1. MgSiN2 in R3m: PBE+D3(BJ) calculated direct band gap 1.537 eV [experiment: MgSiN2 (Pna21): smallest direct gap = 6.35 eV (film, optical transmittance)]
2. InAuMnZr in P4mm, +3% biaxial strain in the (110) plane: SevenNet-l3i5 (machine-learned potential) (remark: doubtful: it relaxed to a cell whose proportions differ from the given one's by over 8%) volume 19 Å³ per atom
3. MoWS4 in P-6m2: PBE+D3(BJ) mass per unit volume 6.513 g/cm³, average distance from each atom to its closest neighbor 2.403 Å, lattice parameter a 3.151 Å, unit-cell parameter c 12.10 Å, average distance from the W site to its 6 nearest neighbors 2.407 Å
4. InGaN2 in Pmn21: DFT-PBE directionally averaged hole effective mass (harmonic mean) 0.136 m_0
5. Zr4Al2CN in P-3m1: DFT-PBE heat of formation -0.9 eV per atom
6. hcp Ta in P63/mmc: PET-OMAD-S (machine-learned potential) volume 18 Å³ per atom [experiment: Ta (P-421m): volume = 18.44 Å³/atom (295 K, diffraction)]
7. W3NbS8 in Pmm2: PBE+D3(BJ) heat of formation -1.0 eV per atom
8. HfCu3O4 in P2/m, at 1.5 GPa: DFT-PBEsol calculated energy gap 0.0 eV
9. SnPbLa2S6 in P21/c: PET-OMat-S (machine-learned potential) Voigt–Reuss–Hill shear modulus 18.35 GPa, Hill Young's modulus E_H 49.24 GPa
10. GaInSc2O6 in P-6m2: SevenNet-0 (machine-learned potential) bulk modulus B_0 163 GPa
11. rock-salt LaN in Fm-3m: PBE+D3 volume 19 Å³ per atom [experiment: volume = 18.50 Å³/atom (diffraction)]
12. Ta2LiNaO6 in Cmmm: SevenNet-l3i5 (machine-learned potential) volume 12 Å³ per atom